DFT (PBEsol) run on tetragonal tungsten trioxide (P4/nmm) finished: volume = 13.9 Å³ per atom [experimental value: volume = 13.83 Å³/atom (diffraction)]
SevenNet-0 (machine-learned potential) run on yttrium niobate (P4̄m2) finished: volume = 11.7 Å³ per atom [experimental value: YNbO4 (C2/c): volume = 12.22 Å³/atom (diffraction)]
PET-OMAD-S (machine-learned potential) run on YAlN₂ (P3m1), under biaxial strain of -2.4% in the (0001) plane finished: volume = 13.7 Å³ per atom
EAM (force field) run on copper dialuminide (P3̄m1) (remark: doubtful: it relaxed to a cell whose proportions differ from the given one's by over 8%) finished: volume = 15.2 Å³ per atom [experimental value: CuAl2 (I4/mcm): volume = 14.96 Å³/atom (diffraction)]
DFT (PBE) run on MnAl₄Sn (C222₁) finished: volume = 17.1 Å³ per atom
DFT (PBEsol) run on FeMn (P4/mmm) (remark: doubtful: a missing or small moment may come from starting with too little spin, or none) finished: volume = 10.1 Å³ per atom
DFT (PBEsol) run on PbCa₃O₄ (C2/m) finished: volume = 14.6 Å³ per atom
DFT (PBEsol) run on TiZr (Pmmn) finished: volume = 19.7 Å³ per atom
rigid-ion Morse (force field) run on Al2O3 (R-3), -1% uniaxial strain along [0001] finished: volume = 8.6 Å³ per atom [experimental value: unstrained Al2O3 (R-3c): volume = 8.50 Å³/atom (diffraction)]
DFT (PBEsol) run on Mg₄ZrSnO₈ (P2/m) finished: volume = 11.3 Å³ per atom
r2SCAN meta-GGA run on 15R-SiC (R3m) finished: volume = 10.6 Å³ per atom [experimental value: SiC (P3m1): volume = 10.34 Å³/atom (diffraction)]
MEAM (force field) run on MnCo4Ni3 (P-4m2) finished: volume = 11.2 Å³ per atom